First-principles data

Within PBE, a sheet of ordered Zr0.5Ti0.5SnS4 (+4% biaxial strain in its plane) is found to have a harmonic mean of the directional hole effective masses of 1.815 m₀, a strain energy Es of 27.92 meV atom⁻¹ and an average in-plane stress (tensile positive) of 2.727 N/m.

Within PBE, CGeRb4S2Si2 (Cm) is found to have a theoretical Eg^dir of 1.118 eV.

Within r²SCAN+D3(BJ), ordered AlAs0.75Sb0.25 (Cm) (remark: doubtful) is found to have an electron effective mass of 0.33 m₀.

Within PET-OMAD-S (machine-learned potential), N4PbSi2 (Cc) is found to have a shear modulus (VRH average) of 83.05 GPa and a Hill-averaged Young's modulus of 217.4 GPa.

Within revPBE, Ni4N (tetranickel nitride) (P-43m) (remark: doubtful: it includes the strain energy of another functional's geometry) is found to have a formation energy of 0.24 eV/atom.

Within PBEsol, FeGe2LaPd (F222) (-0.8% biaxial strain in the (001) plane) is found to have a volume of 18.1 Å³ per atom.

Au2In3PdSn6 (Cm) (-0.75% biaxial strain in the (100) plane) was studied in PET-OMAD-S (machine-learned potential), where its volume equals 24.6 Å³ per atom.

Within GW (G0W0@PBE), cristobalite-type boron orthophosphate is found to have a theoretical energy gap of 10.47 eV.

Within WC, NbO2Se2Y (P-4m2) (remark: doubtful: the gap is so narrow that the bands may be crossed or inverted) is found to have a theoretical energy gap of 0.06 eV.

Within HSE06+D3(BJ), a sheet of Tl2AlGaSe2Te2 (remark: doubtful) is found to have an EA of 4.41 eV.

AuCl4Ga (C2/m) (at 0.5 GPa) was studied in PBE+D3(BJ), where its unit-cell parameter a equals 11.49 Å, its length of lattice vector b equals 3.541 Å, its lattice parameter c equals 6.892 Å, its D_calc equals 4.974 g/cm^3, its avg. NN distance rNN equals 2.437 Å and its shortest Cl–neighbor distance in the first coordination shell equals 2.348 Å.

A sheet of MoVS4 was studied in r2SCAN, where its D(E) averaged from about 0.2 eV below to about 0.2 eV above EF equals 0.473 states/eV per atom.

A sheet of STe2Y2 was studied in HSE06, where its VBM depth below vacuum equals 6.16 eV.

GeIr3LaSi (P63/mmc) was studied in r2SCAN (remark: doubtful: it includes the strain energy of another functional's geometry), where its energy relative to the P6/mmm ordering equals 16.72 meV atom⁻¹.

Within Stillinger-Weber (force field), ordered Cd0.5Zn0.5S0.5Se0.5 (Pmm2) (remark: without LO-TO splitting) is found to have a highest optical phonon frequency at Γ of 430 1/cm.

Se (P3121) (-2.4% biaxial strain in the (0001) plane) was studied in PBE+D3(BJ), where its strain perpendicular to the (0001) plane equals 1.378 %.

SrGa2 (strontium digallide) (P6/mmm) was studied in PET-MAD-S 1.6 (machine-learned potential), where its volume equals 25.4 Å³ per atom.

Within r2SCAN, pyrochlore yttrium hafnate (-2% uniaxial strain along [001]) is found to have a D_calc of 7.636 g/cm^3, an avg. NN distance rNN of 2.108 Å, a shortest O–neighbor distance in the first coordination shell of 2.052 Å, a first-shell O bond distance (max.) of 2.252 Å and an average Poisson strain of 0.510 %.

Within PBE, ordered CdS0.5Se0.5 (P-4m2) is found to have a volume of 28.0 Å³ per atom.

Within PBEsol, Br2N2NbW (P-6m2) is found to have a volume of 15.1 Å³ per atom.

GeSi11 (Cm) (-2.4% biaxial strain in the (001) plane) was studied in PBEsol, where its volume equals 19.7 Å³ per atom.

Within PBE, MgMo (Pm-3m) (remark: doubtful; without LO-TO splitting) is found to have a highest optical phonon frequency at Γ of 279 1/cm.

Within PBE, MoNi6Si6 (P6/mmm) is found to have a D(E) averaged from about 0.4 eV below to about 0.4 eV above EF of 0.429 states/eV per atom.

FeHg8Tb2 (P4/mmm) was studied in PBE, where its formation energy equals -0.14 eV/atom.

CoSe4V2 (C2/m) was studied in PET-OMAD-S (machine-learned potential), where its volume equals 16.0 Å³ per atom.

rock salt zinc(II) oxide (Fm-3m) (+2% uniaxial strain along [110], other dimensions held) was studied in rigid-ion Morse (force field) (remark: without LO-TO splitting), where its highest optical phonon frequency at Γ equals 333 1/cm. Measurements on unstrained ZnO (P63mc) find a highest zone-centre phonon of 551.7 cm⁻¹ (single crystal, 10 K, inelastic neutron scattering).

NaLiLa2Hf4O12 (P1) was studied in MACE-MPA-0 (machine-learned potential), where its volume equals 13.3 Å³ per atom.

A sheet of Ga3TeSeS was studied in PBE0@PBE, where its theoretical Eg^dir equals 3.229 eV.

Within PBEsol, FeNi6Pt (Cmcm) is found to have a unit-cell parameter a of 7.102 Å, a length of lattice vector b of 10.02 Å, a lattice parameter c of 5.019 Å, a D_calc of 11.21 g/cm^3 and an avg. NN distance rNN of 2.469 Å.

CoNiRu (I4mm) was studied in PBEsol, where its volume equals 11.4 Å³ per atom.

Within PBE, TiVGe2Si2 (F222) is found to have a first-shell Si bond distance (max.) of 2.819 Å.

Ge4La2SiV3 (Ibam) was studied in PBE, where its volume equals 19.4 Å³ per atom.